RbKMnF5 (C2/m) | r²SCAN | total magnetic moment per atom: 0.50 Bohr magnetons per atom
WReS3Se (P3m1, No. 156) | PBE | total magnetic moment per atom: 0.00 Bohr magnetons per atom
Li2Mn3GaO8 (P2/c, No. 13) | r²SCAN | total magnetic moment per atom: 0.71 Bohr magnetons per atom
Sr3TiRu2O9 (Cmmm, No. 65), uniaxial strain ε = +0.75% along [100] | PBE | total magnetic moment per atom: 0.24 Bohr magnetons per atom
L12 PtFe3 (Pm-3m) | LDA | total magnetic moment per atom: 2.02 Bohr magnetons per atom; vs experiment: saturation moment per atom = 2.15 μB
Sr2ZrVO6 (P4/mmm, No. 123), under biaxial strain of +4.5% in the (001) plane, other dimensions fixed | WC | total magnetic moment per atom: 0.10 Bohr magnetons per atom
rutile MoO2 (P4_2/mnm, No. 136) | PBEsol | total magnetic moment per atom: 0.62 Bohr magnetons per atom
B2 MnHg | PW91 | total magnetic moment per atom: 0.00 Bohr magnetons per atom
La2RuBiO6 (Fm-3m, No. 225) | LDA | total magnetic moment per atom: 0.06 Bohr magnetons per atom
VCo2Ge (Fm-3m, No. 225) | PW91 | total magnetic moment per atom: 0.75 Bohr magnetons per atom
Sr2ZrRuO6 (P4/mmm, No. 123) | r2SCAN+rVV10 (remark: not the ground state; doubtful) | total magnetic moment per atom: 0.20 Bohr magnetons per atom
Ca2LuCoO5 (Ima2, No. 46) | PBE+U | total magnetic moment per atom: 0.00 Bohr magnetons per atom